{"compound": "cubic potassium manganese fluoride", "expt.": "a = 4.182 Å (cubic perovskite, X-ray diffraction), density 3.42 g/cm³ (perovskite)", "method": "PBE", "remark": "not the ground state", "lattice parameter a [Å]": 4.248, "theoretical density [g cm⁻³]": 3.272, "average distance from each atom to its closest neighbor [Å]": 2.300}
{"compound": "EuCo9P4", "space_group": "I4/mcm", "method": "PBE+U", "lattice parameter a [Å]": 7.669, "lattice constant c [Å]": 11.44}
{"compound": "monoclinic AlIn₂As₃", "space_group": "#6", "system": "under uniaxial strain of -1.2% in the [100] direction", "method": "r2SCAN", "lattice parameter a [Å]": 7.211, "lattice constant b [Å]": 4.231, "lattice constant c [Å]": 10.34, "theoretical density [g cm⁻³]": 5.067, "average distance from each atom to its closest neighbor [Å]": 2.530, "d_min(In–first shell) [Å]": 2.587}
{"compound": "LiLaBi2", "space_group": "P4/nmm", "system": "+0.75% uniaxial strain along [110]", "method": "r2SCAN", "lattice parameter a [Å]": 4.527, "lattice constant c [Å]": 11.23, "theoretical density [g cm⁻³]": 8.139, "average distance from each atom to its closest neighbor [Å]": 3.083, "d_min(Li–first shell) [Å]": 2.879, "distance from Li to its farthest first-shell neighbor [Å]": 3.680}
{"compound": "monoclinic B₂NAs", "space_group": "#12", "system": "-1% biaxial strain parallel to (001)", "method": "rVV10", "lattice parameter a [Å]": 12.98, "lattice constant b [Å]": 2.636, "lattice constant c [Å]": 5.392, "theoretical density [g cm⁻³]": 4.141, "average distance from each atom to its closest neighbor [Å]": 1.639, "d_min(N–first shell) [Å]": 1.447}
{"compound": "monoclinic ordered SnS₀.₅Se₁.₅", "space_group": "#5", "method": "PBEsol", "lattice parameter a [Å]": 8.197, "lattice constant b [Å]": 10.57, "lattice constant c [Å]": 8.194, "theoretical density [g cm⁻³]": 4.736, "average distance from each atom to its closest neighbor [Å]": 2.495, "β (conventional cell) [°]": 90.85}
{"compound": "trigonal AlIn₅Cu₃", "space_group": "#156", "method": "PBEsol", "remark": "doubtful: the k-mesh, or the interpolation on it, may be too coarse", "lattice parameter a [Å]": 4.366, "lattice constant c [Å]": 10.62}
{"compound": "Sr3CuFe2O6", "space_group": "P4/mmm", "method": "PBE", "lattice parameter a [Å]": 3.944, "lattice constant c [Å]": 10.63, "theoretical density [g cm⁻³]": 5.367, "average distance from each atom to its closest neighbor [Å]": 2.131, "d_min(Cu–first shell) [Å]": 1.972, "distance from Cu to its farthest first-shell neighbor [Å]": 1.972}
{"compound": "tetragonal NiCo₂Mn₃", "space_group": "#123", "system": "-1.6% biaxial strain parallel to (001)", "method": "PBE", "lattice parameter a [Å]": 2.837, "lattice constant c [Å]": 8.767, "theoretical density [g cm⁻³]": 8.033, "average distance from each atom to its closest neighbor [Å]": 2.475, "d_min(Ni–first shell) [Å]": 2.508, "distance from Ni to its farthest first-shell neighbor [Å]": 2.508}
{"compound": "D022 VPt3", "space_group": "I4/mmm", "system": "-3% uniaxial strain along [110]", "expt.": "unstrained VPt3 (TiAl3 type (DO22), I4/mmm): a = 3.86 Å", "method": "PBEsol", "lattice parameter a [Å]": 3.786, "lattice constant c [Å]": 7.953, "theoretical density [g cm⁻³]": 18.54, "average distance from each atom to its closest neighbor [Å]": 2.635, "d_min(V–first shell) [Å]": 2.635, "distance from V to its farthest first-shell neighbor [Å]": 2.745}
{"compound": "B20 cobalt monogermanide", "system": "pressurized to 4 GPa", "expt.": "CoGe (FeSi type (B20), P213) at ambient pressure: a = 4.637 Å; CoGe (Ni3Sn4 type, C2/m) at ambient pressure: density 8.24 g/cm³ (pycnometric)", "method": "r2SCAN", "lattice parameter a [Å]": 4.546, "theoretical density [g cm⁻³]": 9.300, "average distance from each atom to its closest neighbor [Å]": 2.350, "d_min(Co–first shell) [Å]": 2.350, "distance from Co to its farthest first-shell neighbor [Å]": 2.790, "relative volume change [%]": -2.106}
{"compound": "tetragonal FeCuBaYO₅", "space_group": "#99", "system": "+1.2% biaxial strain parallel to (001)", "expt.": "unstrained FeCuBaYO5 (P4mm): a = 3.871, c = 7.663 Å (powder XRD)", "method": "PBEsol", "lattice parameter a [Å]": 3.902, "lattice constant c [Å]": 7.446, "theoretical density [g cm⁻³]": 6.234, "average distance from each atom to its closest neighbor [Å]": 2.074, "d_min(O–first shell) [Å]": 1.835, "distance from O to its farthest first-shell neighbor [Å]": 1.984}
{"compound": "rhombohedral Al₆GaAs₇", "space_group": "#160", "method": "PBE", "lattice parameter a [Å]": 4.056, "lattice constant c [Å]": 69.50, "theoretical density [g cm⁻³]": 3.804, "average distance from each atom to its closest neighbor [Å]": 2.482}
{"compound": "tetragonal NiRu₂", "space_group": "#129", "method": "r2SCAN", "lattice parameter a [Å]": 2.650, "lattice constant c [Å]": 10.79, "theoretical density [g cm⁻³]": 11.43, "average distance from each atom to its closest neighbor [Å]": 2.557, "d_min(Ni–first shell) [Å]": 2.467, "distance from Ni to its farthest first-shell neighbor [Å]": 2.650}
{"compound": "Bi₂Se₂Te", "system": "two-dimensional (2D) nanosheet", "method": "PBE", "lattice parameter a [Å]": 4.265, "average distance from each atom to its closest neighbor [Å]": 2.965, "thickness d from the bottommost to the topmost atom [Å]": 7.308, "d_min(Te–first shell) [Å]": 3.262, "distance from Te to its farthest first-shell neighbor [Å]": 3.262}
{"compound": "tetragonal CoTa₂", "space_group": "#140", "expt.": "a = 6.116, c = 4.969 Å (diffraction)", "method": "PBE", "lattice parameter a [Å]": 6.126, "lattice constant c [Å]": 4.976, "theoretical density [g cm⁻³]": 14.97, "average distance from each atom to its closest neighbor [Å]": 2.572}